compound	space group	case	experimental value	functional	remark	result
Ru7Ir	Cmm2	-	-	PBEsol	-	Debye temperature from elastic constants 549.0 K
CdMgSe2	Pmc21	-	-	HSE06	-	min. optical phonon freq. at Γ (imag. as negative) 37.73 1/cm
Ta$_2$SiP$_3$	P-4m2, no. 115	-	-	PBEsol	-	second-order elastic constant C$_{33}$ 412.4 GPa; second-order elastic constant C$_{44}$ 91.23 GPa; unscreened plasma energy averaged over polarisation directions 3.553 eV; ab-plane unscreened plasma frequency 4.031 eV; Drude ħω_p (c-axis component) 2.314 eV; direction-averaged ρλ 21.68 10⁻¹⁶ Ω m²
LiTaIrAl	F-43m, no. 216	-	-	HLE17	-	computed minimum direct energy gap 0.909 eV
hexagonal Gd2O3	P-3m1	-1.2% biaxial strain in the (10-10) plane	-	TASK	-	maximum local spin moment 6.743 μB
tetragonal scheelite bismuth vanadate	-	under biaxial strain of +2% in the (001) plane, other dimensions fixed	-	r2SCAN	-	computed minimum direct energy gap 2.582 eV
In4AlAs2Sb3	Imm2	-	-	PET-OMAD-S (machine-learned potential)	-	Hill shear modulus 21.48 GPa; Young's modulus E in the Hill approximation 55.97 GPa; polycrystalline Poisson's ratio ν (Hill average) 0.303; Vickers hardness (empirical model) 3.243 GPa; longitudinal wave velocity of the polycrystalline aggregate 3.749 km s⁻¹; polycrystalline transverse sound velocity 1.993 km s⁻¹
ordered GaP$_{0.8}$As$_{0.2}$	I-4, no. 82	-	-	PET-OMat-S (machine-learned potential)	-	second-order elastic constant C$_{44}$ 59.89 GPa; polycrystalline Poisson's ratio ν (Hill average) 0.232; Vickers hardness (empirical model) 7.135 GPa; longitudinal wave velocity of the polycrystalline aggregate 5.644 km s⁻¹; polycrystalline transverse sound velocity 3.336 km s⁻¹; Debye temperature from elastic constants 396.2 K
LuTlS$_2$	R-3m, no. 166	-	a = 3.98, c = 22.59 Å (alpha-NaFeO2 type)	r2SCAN	-	crystallographic density D$_x$ 7.332 g/cm^3; ⟨d$_{NN}$⟩ 2.831 Å; unit-cell parameter a 3.930 Å; length of lattice vector c 22.53 Å; average Lu-site bond length (6 nearest neighbors) 2.699 Å
Sc$_2$ZnAl	P4/mmm, no. 123	-	-	AM05	-	density of states N(E) averaged over approximately E$_F$ ± 0.2 eV 0.639 states/eV per atom; mean carrier speed at the Fermi energy 3.452 10⁵ m/s
AgAlSe2	P3m1	+1.5% uniaxial strain along [1-100], other dimensions held	-	PBE0	-	min. optical phonon freq. at Γ (imag. as negative) 33.82 1/cm
As$_2$SSe$_2$	R-3m, no. 166	(0001) plane strained biaxially by +1.5%	-	rVV10	without LO-TO splitting	top zone-centre optical mode 239 1/cm
RbTaSI3Cl	P1	-	-	r2SCAN	-	Hill shear modulus 4.79 GPa; Young's modulus E in the Hill approximation 11.75 GPa; frequency of the highest optical mode at Γ in the computed cell 461.6 1/cm; polycrystalline Poisson's ratio ν (Hill average) 0.228; longitudinal wave velocity of the polycrystalline aggregate 1.747 km s⁻¹; polycrystalline transverse sound velocity 1.037 km s⁻¹
Zn5S2SeTe2	Cm	+1% biaxial strain in the (001) plane	-	Stillinger-Weber (force field)	-	elastic strain energy 1.979 meV per atom; mean in-plane stress σ$_∥$ (positive = tensile) 1.302 GPa
Fe$_2$Ni$_3$	I4/mmm, no. 139	-	-	AM05	doubtful: it includes the strain energy of another functional's geometry	formation energy -0.04 eV atom⁻¹
W3Se4Te2	P-3m1	-	-	r2SCAN+rVV10	-	crystallographic density D$_x$ 9.245 g/cm^3; ⟨d$_{NN}$⟩ 2.586 Å; unit-cell parameter a 3.370 Å; length of lattice vector c 20.50 Å; average W-site bond length (6 nearest neighbors) 2.609 Å
TiGaSi	Cmcm, no. 63	P = 3 GPa	-	r2SCAN	-	min. optical phonon freq. at Γ (imag. as negative) 113.7 1/cm
ZnSiN2	R-3m	-	-	HSE06	without LO-TO splitting	top zone-centre optical mode 770 1/cm
magnesium telluride (MgTe)	R-3m, no. 166	-	MgTe (F-43m): band gap 3.67 eV (2 K)	rev-vdW-DF2	-	computed minimum direct energy gap 2.045 eV
4H-germanium	P6$_3$/mmc, no. 194	-1.6% [11-20] uniaxial strain	-	WC	-	computed band gap 0.00 eV
SnVGe$_2$	Pmc2$_1$, no. 26	in the unit cell of SnSiGe$_2$	-	PBEsol	-	density of states N(E) averaged over approximately E$_F$ ± 0.2 eV 0.867 states/eV per atom; spin polarisation near the Fermi level 24.79 %; maximum local spin moment 0.910 μB
Ti$_2$WSi$_6$	C222, no. 21	-	-	PET-OMAD-S (machine-learned potential)	-	volume 13.6 Å3/atom
ordered GaTe$_{0.25}$S$_{0.75}$	P3m1, no. 156	(0001) plane strained biaxially by -1.5%	-	r2SCAN+D3(BJ)	-	unit-cell parameter a 3.655 Å; crystallographic density D$_x$ 4.509 g/cm^3; ⟨d$_{NN}$⟩ 2.384 Å; shortest Ga nearest-neighbour distance 2.347 Å; longest Ga–neighbour distance in the first coordination sphere 2.557 Å
SnMoS$_4$	R3m, no. 160	-	-	rVV10	-	volume 20.8 Å3/atom
GaBrI2	P-1	-	-	MS-PBEl	doubtful	hole effective mass (harmonic mean over directions) 2.291 m0
TlK$_4$CuO$_2$S	P4/mmm, no. 123	-	-	GW (G0W0 from PBEsol)	-	computed band gap 2.30 eV
Cd$_2$HgZnS$_4$	Amm2, no. 38	-	-	r2SCAN+rVV10	-	computed band gap 1.04 eV
MgScNi	Cmcm	-	-	HISS	-	density of states N(E) averaged over approximately E$_F$ ± 0.2 eV 0.541 states/eV per atom
Li$_3$ClI$_2$	Imm2, no. 44	-	-	WC	-	electron effective mass m* 0.39 m0
CsB$_2$NbO$_6$	R-3m, no. 166	-	-	PBEsol	-	formation energy -2.54 eV atom⁻¹
AgAuBr$_4$	C2/c, no. 15	-	-	HSE06+D3(BJ)	-	hole effective mass (harmonic mean over directions) 0.877 m0
Ba$_6$GeO$_8$	Fm-3m, no. 225	-	-	r2SCAN	-	volume 20.2 Å3/atom